Calculated properties

Crystal	Symmetry	System	Theory	Remark	Result	observed
hexagonal La₂O₃	-	+1.5% equibiaxial strain in (101̄0)	DFT-PBEsol	-	atomic volume 16.2 A^3/atom	unstrained La2O3 (Ia-3): volume = 18.62 Å³/atom (diffraction)
MgZnO2	P-4m2	-3% biaxial strain in the (001) plane	DFT (LDA)	-	atomic volume 11.3 A^3/atom	-
V5CN4	R-3m	at 9 GPa	GFN1-xTB (tight binding)	-	atomic volume 8.0 A^3/atom	-
GeSiO4	Cmmm	at 2 GPa	DFT-PBE	-	atomic volume 8.8 A^3/atom	-
TiMo	#166	-	DFT-PBEsol	-	atomic volume 15.7 A^3/atom	-
MnWSi2	Amm2	-	PET-OMat-S (machine-learned potential)	-	atomic volume 13.1 A^3/atom	-
ordered Hf₀.₂₅Zr₀.₅Ti₀.₂₅Se₂	#10	(100) biaxial strain, ε_∥ = +1%, ε_⊥ = 0	r²SCAN+D3(BJ)	-	mean nearest-neighbour (NN) spacing 2.634 angstrom; min. Zr–1NN distance 2.670 angstrom; first-shell Zr bond distance (max.) 2.706 angstrom	-
ZrGeO4	C2/m	-	DFT-PBEsol	-	density 4.870 g/cm³; mean nearest-neighbour (NN) spacing 1.843 angstrom; a 12.10 angstrom; lattice parameter b 3.863 angstrom; c 7.154 angstrom; lattice angle β of the conventional cell 111.7 degrees	-
FeNiB2	Pmn21	-2.4% biaxial strain in the (001) plane	DFT-PBE	-	atomic volume 7.7 A^3/atom	-
Tl-2201 (Tl₂Ba₂CuO₆)	#139	-1.5% equibiaxial strain in (100)	SCAN	doubtful	density of electronic states g(E) within roughly 0.4 eV on either side of the Fermi level 0.117 states/eV per atom	-
SbTaBi₂I₂	#187	-	LDA (VWN)	-	density of electronic states g(E) within roughly 0.2 eV on either side of the Fermi level 0.708 states/eV per atom	-
ordered Hf₀.₅Ti₀.₅N	#156	uniaxial strain ∥ [11̄00]: -1%	DFT-PBEsol	-	atomic volume 10.3 A^3/atom	-
W₂PtSi₃	#8	-	DFT (r2SCAN)	-	density of electronic states g(E) within roughly 0.2 eV on either side of the Fermi level 0.429 states/eV per atom	-
Si₂CSn	#25	pressure: 9 GPa	optB86b-vdW	-	density of electronic states g(E) within roughly 0.2 eV on either side of the Fermi level 0.241 states/eV per atom; Fermi-surface average of v_F 8.631 10⁵ m/s	-
Al	-	pressure: 3 GPa	DFT (LDA)	-	density of electronic states g(E) within roughly 0.2 eV on either side of the Fermi level 0.376 states/eV per atom; Fermi-surface average of v_F 14.91 10⁵ m/s	-
ordered Hf₀.₅Zr₀.₅O₂	#4	-0.8% equibiaxial strain in (100)	DFT-PBE	-	a 5.196 angstrom; lattice parameter b 5.176 angstrom; c 5.309 angstrom; density 7.874 g/cm³; mean nearest-neighbour (NN) spacing 2.083 angstrom; min. Hf–1NN distance 2.042 angstrom	-